We ran r²SCAN on GeSnC3 (space group Imm2, no. 44) and found that its atomic volume is 12.4 A^3/atom.

When LaPrSc2Pt4Ge4 (space group C2/m) is calculated with GGA-PBEsol, the atomic volume is 19.1 A^3/atom.

We ran rev-vdW-DF2 on TaSn3TeS5Se2 (space group Pm, no. 6) and found that its atomic volume is 24.9 A^3/atom.

When Zr2NbVN4 (space group P1, no. 1) is calculated with MACE-MPA-0 (machine-learned potential), the atomic volume is 11.2 A^3/atom.

When CdS (F-43m) is measured, the volume is 24.81 Å³/atom (diffraction). When CdS (space group R3m) is calculated with Stillinger-Weber (force field), the atomic volume is 24.8 A^3/atom.

We ran PET-OMAD-S (machine-learned potential) on Sr6RhSb2 (space group P-62m, no. 189) and found that its atomic volume is 33.4 A^3/atom.

We ran PBEsol+D3(BJ) on Cs3Cl2Br (space group P-3m1, no. 164) and found that its atomic volume is 40.6 A^3/atom.

We ran r²SCAN+rVV10 on TaCo5 (space group Cmmm, no. 65) and found that its atomic volume is 11.5 A^3/atom.

When Ca3MgC6 (space group Pm, no. 6) is calculated with HSE, the atomic volume is 15.8 A^3/atom.

When MgBeSn2As4 (space group I-4, no. 82) is calculated with mBEEF, the atomic volume is 24.8 A^3/atom.

We ran HSE on LaYO4 (space group Cm) and found that its atomic volume is 14.1 A^3/atom.

We ran HSE on Ag4AlIn3Se8 (space group C2) and found that its atomic volume is 27.3 A^3/atom.

When InAl3GaBP6 (space group Cm, no. 8) is calculated with HSE, the atomic volume is 19.6 A^3/atom.

We ran r²SCAN+SOC on TiW4 (space group I4/m, no. 87) and found that its atomic volume is 15.8 A^3/atom.

When Zn3Sn5O8 (space group P4mm, no. 99) is calculated with rVV10, the atomic volume is 17.4 A^3/atom.

When LiCd2GaTe4 (space group I-42m, no. 121) is calculated with GGA-PBEsol, the atomic volume is 31.7 A^3/atom.